Computed values

Task: estimate the EAM (force field) result for CoAg8 [I4/mmm].
Answer: bulk modulus K 112 GPa

Task: estimate the SevenNet-0 (machine-learned potential) result for K2TlAs [Amm2].
Answer: bulk modulus K 15 GPa

Q: What does DFT (LDA) give for ordered In0.5Ga0.5Sb [P4/mmm]?
A: The bulk modulus K is 64 GPa.

Q: What does SevenNet-l3i5 (machine-learned potential) give for ordered Hg0.8Zn0.2Se0.2Te0.8 [R3m]?
A: The bulk modulus K is 36 GPa.

Q: What does DFT (r2SCAN) give for TaNbInSi [P-3m1]?
A: The bulk modulus K is 128 GPa.

In the lab, Ca2MgSi2O7 (P-421m) shows a bulk modulus of 93.5 GPa (powder, synchrotron X-ray diffraction).
Q: What does DFT (r2SCAN) give for dicalcium magnesium disilicate (Ca2MgSi2O7) [P-42_1m]?
A: The bulk modulus K is 99 GPa.

Q: What does SevenNet-0 (machine-learned potential) give for CdIn2O4 [R3m]?
A: The bulk modulus K is 129 GPa.

Q: What does DFT (r2SCAN) give for ordered BeCdSe1.5Te0.5 [C2]?
A: The bulk modulus K is 60 GPa.

Task: estimate the MACE-MPA-0 (machine-learned potential) result for Zr4Co [Ibam].
Answer: bulk modulus K 98 GPa

Q: What does PET-OMat-S (machine-learned potential) give for Ti2CrIr2NiAl2 [P-4m2]?
A: The bulk modulus K is 194 GPa.

Q: What does MEAM (force field) give for Cr3FeCo4 [P2_1/m]?
A: The bulk modulus K is 191 GPa.

Q: What does rev-vdW-DF2 give for ZrSnS4 [C2/m]?
A: The bulk modulus K is 34 GPa.